Calculated properties

WSSe (space group P-6m2, hexagonal), neutral Se antisite on the S site (Se_S), 24-site supercell, all Δμ = 0 relative to the elemental phases; LDA (remark: doubtful: it includes the strain energy of another functional's geometry); defect formation enthalpy ΔH_f 0.80 eV
chalcopyrite zinc tin arsenide (space group I-42d, tetragonal); r²SCAN+D3(BJ); V/N 24.9 Å³/atom [observed: volume = 25.04 Å³/atom (diffraction)]
Ni3Pb2S2 (space group R-3m, rhombohedral), Sn-for-Pb substitution (Sn_Pb) (site 2 of 2), biaxial ε_∥ = -1.5% on (0001), doping level 1/8; PBEsol (remark: doubtful); total spin moment per cell 0.415 Bohr magnetons; maximum spin magnetic moment on a single atom 0.033 Bohr magnetons
WMoIrCo5 (space group Amm2, orthorhombic); r2SCAN; D(E) averaged from about 0.4 eV below to about 0.4 eV above E_F 0.642 states/eV per atom; spin polarisation in the vicinity of the Fermi level -0.17 %; maximum spin magnetic moment on a single atom 1.135 Bohr magnetons
K2MgMnF6 (space group C2/m, monoclinic); r2SCAN; magnetic moment per atom 0.50 μB per atom
monoclinic HfO2 (space group P21/c), (001) surface, 7.8 Å film; PBEsol; theoretical VBM–CBM gap 4.23 eV [observed: bulk HfO2 (monoclinic, P21/c): band gap = 5.8 eV]
In2BAs3 (100) (space group Imm2, orthorhombic), 7.8 Å thick; PBEsol; E_surf 0.43 J m-2
RuNi7Si4 (100) (space group C2/m, monoclinic), 10.1 Å thick; PBEsol; E_surf 2.21 J m-2
RuCoSi2 (110) (space group P4/mmm, tetragonal), 4.1 Å thick; optB88-vdW; WF 5.18 eV
Li2VO2F (lithium vanadium oxyfluoride) (space group C2/m, monoclinic), (100) facet, 8.8 Å thick; r2SCAN; E_surf 2.04 J m-2
sinoite (disilicon dinitride oxide), (110) facet, 14.2 Å thick; PBE+D3(BJ); ionisation energy 6.70 eV
Mg2YLu3 (space group C2); PBE; D(E) averaged from about 0.4 eV below to about 0.4 eV above E_F 1.300 states/eV per atom; MgY2–MgLu2 mixing energy (R32 endmembers as reference) 3.310 meV per atom